When a neutral H interstitial in RbK3Cu2As2 (Pm) (32-atom cell) is calculated with DFT (r2SCAN), the computed widest DOS gap near the Fermi level EF is 0.737 eV and the computed energy gap between occupied and unoccupied states is 0.000 eV.
We ran DD-r²SCANH+SOC on Se substituting for O in LiNbO2 (P63/mmc) (2.78% Se) and found that its computed widest DOS gap near the Fermi level EF is 2.451 eV and its computed energy gap between occupied and unoccupied states is 2.451 eV.
When Al replacing As (AlAs) (3-fold site) in Cd₂GeAs₄ (Pnma) (1 in 16) is calculated with HISS, the computed widest DOS gap near the Fermi level EF is 0.850 eV and the computed energy gap between occupied and unoccupied states is 0.850 eV.
We ran DFT (r2SCAN) on Te replacing Br (TeBr) in Sc₂S₂BrI (Pmm2) (1 in 4) and found that its computed widest DOS gap near the Fermi level EF is 0.927 eV and its computed energy gap between occupied and unoccupied states is 0.641 eV.
When Si substituting for P (site 1 of 6) in In2GaP3 (Cm) (8.33% Si) is calculated with hybrid DFT (HSE06), the computed widest DOS gap near the Fermi level EF is 1.374 eV and the computed energy gap between occupied and unoccupied states is 0.000 eV.
We ran DD-r²SCANH on Cd2Hg2ZnS5 (Cm) and found that its computed widest DOS gap near the Fermi level EF is 1.728 eV and its computed energy gap between occupied and unoccupied states is 1.728 eV.
Experimentally, undoped GeS2 (phase not stated) has a band gap of 3.4 eV. When Br replacing S (BrS) in germanium(IV) sulfide (P4₂/nmc) (1 in 16) is calculated with r²SCAN+rVV10, the computed widest DOS gap near the Fermi level EF is 1.005 eV and the computed energy gap between occupied and unoccupied states is 0.000 eV.
Experimentally, undoped ZnO (hexagonal, P63mc) has a band gap of 3.3 eV. We ran hybrid DFT (HSE06) on a neutral O interstitial in ZnO (P3m1) (30-atom cell) and found that its computed widest DOS gap near the Fermi level EF is 2.496 eV and its computed energy gap between occupied and unoccupied states is 2.496 eV.
We ran hybrid DFT (HSE06) on Cs replacing K (CsK) (9-fold site) in Ni₂K₃F₇ (I4/mmm) (1 in 6) (remark: not the ground state) and found that its computed widest DOS gap near the Fermi level EF is 5.328 eV, its computed energy gap between occupied and unoccupied states is 5.328 eV, its total magnetization of the cell is 8 Bohr magnetons and its highest spin moment of any atom is 1.812 Bohr magnetons.
As measured, SiO2 (phase not stated) has a band gap of 9.0 eV (indirect). When alpha-cristobalite silicon dioxide (P4₁2₁2) is calculated with SCAN0, the computed widest DOS gap near the Fermi level EF is 8.439 eV and the computed energy gap between occupied and unoccupied states is 8.439 eV.
When a neutral Ra vacancy defect (VRa) in HfRaO₃ (Pm3̄m) (35-atom cell) is calculated with hybrid DFT (HSE06), the computed widest DOS gap near the Fermi level EF is 4.902 eV, the computed energy gap between occupied and unoccupied states is 0.000 eV, the total magnetization of the cell is 2 Bohr magnetons and the highest spin moment of any atom is 0.152 Bohr magnetons.
When Ru replacing Cu (RuCu) in copper(I) tetracyanoborate (P4̄3m) (1 in 4) is calculated with DFT (r2SCAN), the computed widest DOS gap near the Fermi level EF is 1.885 eV and the computed energy gap between occupied and unoccupied states is 1.885 eV.
We ran GW (G0W0 from r²SCAN) on AlCuMg₂Se₄ (I4̄2m) and found that its computed widest DOS gap near the Fermi level EF is 2.410 eV and its computed energy gap between occupied and unoccupied states is 2.410 eV.
We ran DFT (PBEsol) on AuLaS₂ (Pnnm) and found that its computed widest DOS gap near the Fermi level EF is 1.392 eV and its computed energy gap between occupied and unoccupied states is 1.392 eV.
When KP₂BiSe₆ (P2₁) is calculated with hybrid DFT (HSE06), the computed widest DOS gap near the Fermi level EF is 2.654 eV and the computed energy gap between occupied and unoccupied states is 2.654 eV.
We ran hybrid DFT (HSE06) on Au replacing Cu (AuCu) in kaliochalcite (KH₃Cu₂S₂O₁₀) (1 in 4) (remark: doubtful) and found that its computed widest DOS gap near the Fermi level EF is 2.166 eV, its computed energy gap between occupied and unoccupied states is 2.024 eV and its highest spin moment of any atom is 0.788 Bohr magnetons.
Experiment gives Al2O3 (α, R-3c) a band gap of 8.7 eV (single crystal). When aluminium oxide (P2₁/c) is calculated with mBJ, the computed widest DOS gap near the Fermi level EF is 6.379 eV and the computed energy gap between occupied and unoccupied states is 6.379 eV.
We ran B3LYP on Cs6Pt3CP5 (P1) (middle pair) and found that its computed widest DOS gap near the Fermi level EF is 1.585 eV and its computed energy gap between occupied and unoccupied states is 1.585 eV.
When YNbO4 (C2/c) is measured, the optical gap is 4.4 eV (at an unstated temperature, from Tauc plots of transmittance, on a single crystal). When fergusonite yttrium orthoniobate is calculated with hybrid DFT (HSE06), the computed widest DOS gap near the Fermi level EF is 5.240 eV and the computed energy gap between occupied and unoccupied states is 5.240 eV.
When a neutral Te vacancy defect (VTe) (site 1 of 5) in Hg₅CdSeTe₅ (P1) (24-atom cell) is calculated with HISS, the computed widest DOS gap near the Fermi level EF is 0.642 eV and the computed energy gap between occupied and unoccupied states is 0.642 eV.
We ran hybrid DFT (HSE06) on I replacing S (IS) in Cu₂BeSiS₄ (I4̄2m) (1 in 20) and found that its computed widest DOS gap near the Fermi level EF is 1.204 eV, its computed energy gap between occupied and unoccupied states is 1.204 eV, its total magnetization of the cell is 1 Bohr magnetons and its highest spin moment of any atom is 0.253 Bohr magnetons.
When Br replacing Te (BrTe) (next to 1 Be and 3 Hg) in Hg₃BeTe₄ (Amm2) (1 in 16) is calculated with DFT (r2SCAN), the computed widest DOS gap near the Fermi level EF is 0.222 eV and the computed energy gap between occupied and unoccupied states is 0.000 eV.
When KAsS₃ (P2₁) is calculated with DFT (r2SCAN), the computed widest DOS gap near the Fermi level EF is 2.139 eV and the computed energy gap between occupied and unoccupied states is 2.139 eV.
When a neutral S vacancy defect (VS) in AlSBr (C2/m) (36-atom cell) is calculated with HSE06+D3(BJ), the computed widest DOS gap near the Fermi level EF is 3.258 eV and the computed energy gap between occupied and unoccupied states is 3.258 eV.
When undoped AlN (2H, P63mc) is measured, the band gap is 6.2 eV (direct). We ran hybrid DFT (HSE06) on As replacing N (AsN) in aluminium nitride (Fm3̄m) (1 in 27) and found that its computed widest DOS gap near the Fermi level EF is 4.390 eV and its computed energy gap between occupied and unoccupied states is 4.390 eV.
When a neutral N vacancy in CdIn2GeN4 (I-42m) (32-atom cell) is calculated with TASK, the computed widest DOS gap near the Fermi level EF is 1.553 eV and the computed energy gap between occupied and unoccupied states is 0.000 eV.
Experimentally, undoped BaSi2 (orthorhombic BaSi2 type, Pnma) has a band gap of 1.3 eV (300 K, indirect). We ran EV93 on Fe replacing Si (FeSi) (site 1 of 3) in orthorhombic barium silicide (1 in 32) and found that its computed widest DOS gap near the Fermi level EF is 0.516 eV and its computed energy gap between occupied and unoccupied states is 0.516 eV.
Experimentally, AgAlSe2 (I-42d) has a band gap of 2.55 eV (chalcopyrite). When chalcopyrite silver aluminum diselenide is calculated with DD-r²SCANH, the computed widest DOS gap near the Fermi level EF is 2.821 eV and the computed energy gap between occupied and unoccupied states is 2.821 eV.
We ran r²SCAN+D3(BJ)-ATM on HgZn2O3 (Fdd2) and found that its computed widest DOS gap near the Fermi level EF is 0.413 eV and its computed energy gap between occupied and unoccupied states is 0.033 eV.
We ran HLE16 on a neutral Ac vacancy defect (VAc) in YAcNa₂S₄ (P2/m) (32-atom cell) and found that its computed widest DOS gap near the Fermi level EF is 2.816 eV and its computed energy gap between occupied and unoccupied states is 0.000 eV.
When Cd replacing Zn (CdZn) in InZnRbAs₂ (C2/m) (1 in 6) is calculated with WC, the computed widest DOS gap near the Fermi level EF is 0.292 eV and the computed energy gap between occupied and unoccupied states is 0.292 eV.
In the lab, MoSSe (P3m1) shows an optical gap of 1.68 eV (film, 1 layer, photoluminescence). We ran DD-PBE0 on a neutral S-on-Se antisite defect (SSe) in MoSSe (Pmma) (24-atom cell) and found that its computed widest DOS gap near the Fermi level EF is 1.164 eV and its computed energy gap between occupied and unoccupied states is 1.164 eV.